First-principles data

HSEsol gives KAuS in Ccc2 a volume per atom of 28 Å³ per atom. When KAuS (Cmcm) is measured, the volume is 26.89 Å³/atom (diffraction).

r2SCAN+rVV10 predicts that As<sub>4</sub>S<sub>3</sub> (tetraarsenic trisulfide) in R3m has a volume per atom of 26 Å³ per atom. Experimentally, As4S3 (Pnma) has a volume of 26.28 Å³/atom (diffraction).

r²SCAN predicts that Hf<sub>2</sub>TiC<sub>3</sub> in P-3m1 has a volume per atom of 12 Å³ per atom.

r2SCAN+rVV10 predicts that GeSiS<sub>4</sub> in P-4m2 has a volume per atom of 22 Å³ per atom.

r²SCAN gives NiAs-type magnesium selenide a volume per atom of 21 Å³ per atom.

rev-vdW-DF2 predicts that WMoSe<sub>4</sub> in P-6m2 has a volume per atom of 21 Å³ per atom.

HSEsol gives Zr<sub>6</sub>Ta<sub>2</sub>Ir<sub>5</sub>Ag<sub>3</sub>Sn<sub>6</sub>Ge<sub>2</sub> in I-43m a volume per atom of 20 Å³ per atom.

HSEsol predicts that Zn<sub>2</sub>I<sub>5</sub>Cl in C2 has a volume per atom of 39 Å³ per atom.